DFT results

Al1 As1 B1 N1 (P-6m2)
functional: LDA
volume: 15.0 Å³ per atom

Hg1 S1 Se1 Te2 Zn3 (Cm)
functional: PET-OMat-S (machine-learned potential)
volume: 27.3 Å³ per atom

As5 B4 Sc1 (R3m)
functional: GFN1-xTB (tight binding)
volume: 13.4 Å³ per atom

open-framework Si (Si24) (Cmcm)
functional: GFN1-xTB (tight binding)
volume: 23.7 Å³ per atom
observed: Si (Fd-3m): volume 20.02 Å³/atom (diffraction)